bond-order (force field) predicts that CdZnTe2 (P3m1, trigonal) (external pressure of 3 GPa) (remark: without LO-TO splitting) has a highest phonon wavenumber at q = 0 (without LO–TO splitting) of 242 cm⁻¹. PBE+D3(BJ) predicts that BiPF10 (P-1) (remark: without LO-TO splitting) has a highest phonon wavenumber at q = 0 (without LO–TO splitting) of 897 cm⁻¹. DFT (PBE) gives Ba3SrO4 (Pm-3m) (+4.5% uniaxial strain along [001], other dimensions held) (remark: doubtful) an elastic strain energy of 13.00 meV atom⁻¹. DFT (PBEsol) gives a freestanding sheet of SnGeBi4Te8 (uniaxial strain of +2% parallel to the shortest primitive vector, no Poisson relaxation) a computed Eg^dir of 0.906 eV. PBE+D3(BJ) predicts that zirconium tetrachloride (ZrCl4) (P2/c, monoclinic) (uniaxial [010] strain of -3%) has a lowest zone-centre optic mode frequency (negative when imaginary) of 41.60 cm⁻¹, an average electronic part of the relative permittivity of 3.432 and an orientationally averaged refractive index in the long-wavelength limit of 1.853. r2SCAN meta-GGA predicts that WAg (Pm-3m) (at 4 GPa) has a volume per atom of 16 A^3/atom. DFT (PBEsol) predicts that Ag2Cd (I4/mmm, tetragonal) (under biaxial strain of +1.5% in the (001) plane, other dimensions fixed) has an average nearest-neighbor distance of 2.867 angstrom, a minimum first-shell distance around Cd of 2.888 angstrom and a distance from Cd to its farthest first-shell neighbor of 3.436 angstrom. DFT (PBEsol) gives Pb2AlTaO6 (P4/mmm) (+4.5% shear strain between [001] and [110]) (remark: doubtful: the differences between the cells may be largely numerical noise or rounding) a conduction-band effective mass of 0.41 m₀. PET-MAD-S 1.6 (machine-learned potential) gives Na2KInF6 (Fm-3m) a volume per atom of 18 A^3/atom. DFT (PBE) predicts that sodium iron arsenide (NaFeAs) (P4/nmm, tetragonal) has a volume per atom of 18 A^3/atom. DFT (PBE) gives scheelite-type potassium perruthenate a maximum spin magnetic moment on a single atom of 0.466 μ_B. In the lab, it shows an ordered moment of 0.57 μB (for Ru, estimated from a single weak magnetic reflection, at 3.5 K, by neutron diffraction, on a powder). PET-OMAD-S (machine-learned potential) gives YScSi2O7 (C2, monoclinic) a volume per atom of 12 A^3/atom.